CaAuSb in F-43m
functional: r²SCAN+D3(BJ)
volume: 25.4 Å³ per atom
expt.: CaAuSb (P63/mmc): volume 23.85 Å³/atom (diffraction)

HfAu2Al in Fm-3m
functional: WC
remark: doubtful
mean Fermi velocity: 7.905 10⁵ m/s

CsCl-type ruthenium monosilicide, ε_[110] = +0.75%, uniaxial
functional: PBE
energy relative to the unstrained cell: 0.403 meV/atom
uniaxial stress, positive in tension: 1.520 GPa

sodium (Na) in P63/mmc
functional: PBE+D4
density of states within about 0.4 eV of the Fermi level: 0.466 states/eV per atom

AgAl in Pmmn
functional: r2SCAN
volume: 16.3 Å³ per atom
expt.: AgAl (R-3m): volume 17.18 Å³/atom (diffraction)

HfTaNbN3 in I4mm
functional: PBEsol
resistivity times mean free path, ρλ (in the basal plane): 4.858 10⁻¹⁶ Ω m²
resistivity times mean free path, ρλ (along c): 12.63 10⁻¹⁶ Ω m²
Poisson's ratio (Hill average): 0.315
longitudinal speed of sound in a polycrystal: 6.200 km/s
transverse speed of sound in a polycrystal: 3.222 km/s
elastic Debye temperature: 485.3 K

AlBN2 in R3m
functional: PBEsol
elastic constant C33: 673.0 GPa
elastic constant C44: 120.5 GPa
Poisson's ratio (Hill average): 0.264
Vickers hardness (empirical estimate): 21.34 GPa
longitudinal speed of sound in a polycrystal: 11.51 km/s
transverse speed of sound in a polycrystal: 6.515 km/s

9R lithium, [11-20], [0001] shear strain component = +1.12%
functional: r2SCAN
density of states within about 0.2 eV of the Fermi level: 0.458 states/eV per atom
mean Fermi velocity: 8.509 10⁵ m/s
Drude plasma energy (mean over directions): 6.782 eV
resistivity times mean free path, ρλ (mean over directions): 9.783 10⁻¹⁶ Ω m²
energy relative to the unstrained cell: 0.043 meV/atom
shear stress: 0.057 GPa
expt.: unstrained Li (Im-3m): plasma energy 6.4 eV (Drude fit to optical data)

NaCl-type scandium monoselenide
functional: MACE-MPA-0 (machine-learned potential)
bulk modulus: 72 GPa

LiBSnO4 in I-4
functional: HSE06@PBE
theoretical band gap: 4.57 eV

calcium magnesium nitride (CaMg2N2) in P-3m1, -2.4% equibiaxial strain in (0001), other strain components zero
functional: LDA
theoretical smallest direct gap: 2.721 eV
expt.: unstrained CaMg2N2 (P-3m1): band gap 3.25 eV (powder, optical reflectance)

TiCl2 in Fm-3m
functional: MACE-MPA-0 (machine-learned potential)
volume: 19.9 Å³ per atom

potassium tetrabromopalladate(II) (K2PdBr4) in P4/mmm, ε_[001] = +1%, uniaxial
functional: SCAN
theoretical band gap: 1.50 eV
expt.: unstrained K2PdBr4 (P4/mmm): optical gap 1.82 eV (single crystal, 8 K, optical absorption)

PdBi in P63/mmc
functional: PBEsol
bulk modulus: 106 GPa

WRu2Al in Fm-3m
functional: PBE
density of states within about 0.2 eV of the Fermi level: 1.032 states/eV per atom
mean Fermi velocity: 2.449 10⁵ m/s

HfRuNiSi2 in I-4m2
functional: revPBE
formation energy: -0.69 eV per atom

L12 ScPd3 in Pm-3m
functional: PBE
volume: 16.1 Å³ per atom
expt.: volume 15.50 Å³/atom (diffraction)

BeCdSSe in P3m1, -3.6% equibiaxial strain in (0001), other strain components zero
functional: PET-OMat-S (machine-learned potential)
energy relative to the unstrained cell: 21.52 meV/atom
mean in-plane stress, positive in tension: -4.781 GPa

half-Heusler TiNiGe in F-43m
functional: PBEsol
volume: 14.6 Å³ per atom

La4P3Se in Pm-3m
functional: PET-OMAD-S (machine-learned potential)
shear modulus (Hill average): 21.10 GPa
Young's modulus (Hill average): 57.00 GPa
highest zone-centre vibration of the computed cell: 175.2 cm⁻¹
energy of mixing from LaSe and LaP in the Fm-3m structure: -52.14 meV/atom
Poisson's ratio (Hill average): 0.350
longitudinal speed of sound in a polycrystal: 4.052 km/s

L12 hafnium trialuminide
functional: PBEsol
bulk modulus: 111 GPa

BeZnS2 in P63mc
functional: PET-OMat-S (machine-learned potential)
bulk modulus: 78 GPa

Ruddlesden-Popper Ba2SnO4 in I4/mmm, +0.8% uniaxial strain along [001]
functional: PET-OMat-S (machine-learned potential)
energy relative to the unstrained cell: 0.468 meV/atom
uniaxial stress, positive in tension: 1.082 GPa

cooperite (platinum(II) sulfide), P = 5 GPa
functional: PBEsol
change in volume: -3.305 %